Computed values

With SevenNet-0 (machine-learned potential), we obtain for Cd5OS4 (space group I-4m2) a V/N of 24.2 Å³ per atom. Calculations on NiSbO4 (space group I41md) with r2SCAN yield a V/N of 10.5 Å³ per atom. Calculations on Au3TaSe4 (space group P-43m) with HSE06 yield a V/N of 28.6 Å³ per atom. With MS-PBEl, we obtain for Be2Si2NAs3 (space group C2) a V/N of 15.8 Å³ per atom. Calculations on Ir3Rh (space group I4/mmm) with r2SCAN yield a V/N of 14.1 Å³ per atom. Calculations on Mg2InPN4 (space group Pmn21) with MS-B86bl yield a V/N of 12.2 Å³ per atom. Calculations on Rh8InGaAl6 (space group I4/mmm) with PBEsol yield a V/N of 13.6 Å³ per atom. Calculations on ordered Cs0.75Rb0.25F2 (space group Immm) with PBEsol yield a V/N of 19.9 Å³ per atom. With PET-OMAD-S (machine-learned potential), we obtain for V2W2BC3 (space group Cm) a V/N of 9.3 Å³ per atom. With MACE-MPA-0 (machine-learned potential), we obtain for Co3NiAg2Al15 (space group Cm) a V/N of 14.9 Å³ per atom. With PBEsol, we obtain for V5Al (space group Cmmm) a V/N of 13.3 Å³ per atom. In experiments on CoB (Pnma), the volume is 7.86 Å³/atom (diffraction). With PET-OMat-S (machine-learned potential), we obtain for CoB (space group Cmcm) a V/N of 7.8 Å³ per atom. With r2SCAN, we obtain for PdPtNi2Ge2 (space group P21/m) a V/N of 13.5 Å³ per atom. Calculations on Cu2ZnBr4 (space group P-42m) with r2SCAN yield a V/N of 25.3 Å³ per atom. With PET-OMAD-S (machine-learned potential), we obtain for Y2Cu2Se (space group P-6m2) a V/N of 20.8 Å³ per atom. With PBEsol, we obtain for MgGa2SnN4 (space group Pmm2) a V/N of 12.6 Å³ per atom. Calculations on Ta3Ni2 (space group I4/mmm) with r2SCAN+rVV10 yield a V/N of 14.9 Å³ per atom. Calculations on NbSn2S4Se2 (space group C2/m) with rVV10 yield a V/N of 24.1 Å³ per atom. Calculations on La2OsFeSi4 (space group Pm) with r2SCAN yield a V/N of 18.7 Å³ per atom. Calculations on BaTeI (space group Immm) with SevenNet-0 (machine-learned potential) yield a V/N of 45.0 Å³ per atom. With PET-OMat-S (machine-learned potential), we obtain for RuCo2Pt2Al5 (space group Amm2) a V/N of 13.3 Å³ per atom. Calculations on TaWMo2 (space group Imm2) with PBEsol yield a V/N of 15.9 Å³ per atom. Calculations on Y2Pd2In (space group P4/mbm) with r2SCAN yield a V/N of 22.0 Å³ per atom. With r2SCAN, we obtain for CaCoGa4 (space group Pmma) a V/N of 17.0 Å³ per atom. With HSE06+D3, we obtain for Sb6STe8 (space group Cm) a V/N of 31.5 Å³ per atom. Calculations on Ge3Se2O4 (space group P1) with HSE06 yield a V/N of 18.4 Å³ per atom. With PBEsol, we obtain for ordered FeSc2Si1.5Ge0.5 (space group Cm) a V/N of 15.8 Å³ per atom. Calculations on CuInSeS (space group P1) with r2SCAN yield a V/N of 22.9 Å³ per atom. Experiment gives WB2 (P6/mmm) a volume of 8.03 Å³/atom (diffraction). With PBEsol, we obtain for WB2 (space group C2/m) a V/N of 9.1 Å³ per atom. Calculations on MgHgZn2Te4 (space group I-4) with PET-MAD-S 1.6+D3(BJ) (machine-learned potential) yield a V/N of 30.8 Å³ per atom. Calculations on Ti3MnCr4 (space group Im-3m) with MACE-MPA-0 (machine-learned potential) yield a V/N of 13.5 Å³ per atom. With r2SCAN, we obtain for Pd8Cd3Ga (space group P1) a V/N of 15.9 Å³ per atom.